Computed values

According to PET-OMAD-S (machine-learned potential), CuZnTi (P6/mmm, No. 191) has a bulk modulus of 122 GPa.
According to PET-OMat-S (machine-learned potential), RuZr4Si4 (C2/m, No. 12) has a bulk modulus of 151 GPa.
According to SevenNet-0 (machine-learned potential), GaMn2Ti (Fm-3m, No. 225) has a bulk modulus of 169 GPa.
According to GGA-PBEsol, VGe2 (I4/mmm, No. 139) has a bulk modulus of 147 GPa.
According to EAM (force field), NiPd2Cu2Co3 (P-4m2, No. 115) has a bulk modulus of 147 GPa.
At the MACE-MPA-0 (machine-learned potential) level, Cu2MgCaP2 (P-3m1, No. 164) shows a bulk modulus of 74 GPa.
According to AFQMC, SrS (Pm-3m) (at 3 GPa) has a bulk modulus of 77 GPa. Experimentally, SrS (Fm-3m) at ambient pressure has a bulk modulus of 58 GPa (powder).
According to SevenNet-l3i5 (machine-learned potential), V3GeSi5 (I4mm, No. 107) has a bulk modulus of 187 GPa.
At the r²SCAN+rVV10 level, rock-salt PbTe (Fm-3m) shows a bulk modulus of 45 GPa. Experiment gives it a bulk modulus of 41 GPa (rock-salt).
At the EAM (force field) level, Cu4AgPt2 (R3m, No. 160) shows a bulk modulus of 141 GPa.
At the r²SCAN level, Ir6AgNi (P4/mmm, No. 123) (with the lattice vectors of PtAgIr6) shows a bulk modulus of 255 GPa.
At the GGA-PBEsol level, NbLi3O4 (P2/c, No. 13) shows a bulk modulus of 99 GPa.
According to PET-MAD-S 1.6+D3(BJ) (machine-learned potential), Na2K2PoS (P4/nmm, No. 129) has a bulk modulus of 22 GPa.
At the r²SCAN level, InMn (P4/mmm, No. 123) shows a bulk modulus of 54 GPa.
At the LDA level, AgNa2TlO2 (I4/mmm, No. 139) shows a bulk modulus of 58 GPa.
At the EAM (force field) level, AlPt7 (Fm-3m, No. 225) shows a bulk modulus of 264 GPa.
According to LDA, ZrY3O (Pm-3m, No. 221) has a bulk modulus of 89 GPa.
According to GGA-PBEsol, Ni3Pt2Mo3Mn2 (P4/mmm, No. 123) has a bulk modulus of 216 GPa.
According to Stillinger-Weber (force field), Zn4HgSeTe4 (Cm, No. 8) has a bulk modulus of 57 GPa.
According to PET-OMat-S (machine-learned potential), W5AlTa4 (P4/mmm, No. 123) has a bulk modulus of 227 GPa.
According to MACE-MPA-0 (machine-learned potential), CdPb4Se5 (I4/mmm, No. 139) has a bulk modulus of 40 GPa.
According to GGA-PBEsol, SnCo4Sc2Ge (P4/nmm, No. 129) has a bulk modulus of 166 GPa.
At the PET-OMat-S (machine-learned potential) level, Ru5Pt4 (I4/mmm, No. 139) shows a bulk modulus of 267 GPa.
According to PET-OMat-S (machine-learned potential), Ti3Te4 (R-3, No. 148) has a bulk modulus of 29 GPa.
According to PET-OMat-S (machine-learned potential), Cr3Mo3Ge2 (R32, No. 155) has a bulk modulus of 237 GPa.
According to MACE-MPA-0 (machine-learned potential), Co2VTa (P21/m, No. 11) has a bulk modulus of 202 GPa.
At the MACE-MPA-0 (machine-learned potential) level, CdCo7O8 (P3m1) (remark: not the ground state) shows a bulk modulus of 148 GPa.
According to SevenNet-0 (machine-learned potential), NiAs-type CrS (with the lattice vectors of TiS) has a bulk modulus of 7 GPa.
At the r²SCAN level, Ag3Li (Pm-3m, No. 221) shows a bulk modulus of 76 GPa.
At the SevenNet-l3i5 (machine-learned potential) level, Al2Ni3Mn (P-3m1, No. 164) shows a bulk modulus of 165 GPa.
At the GGA-PBEsol level, CrPt12 (Im-3) (remark: not the ground state) shows a bulk modulus of 264 GPa.
According to HSE, Lu2TeS (R3m, No. 160) has a bulk modulus of 85 GPa.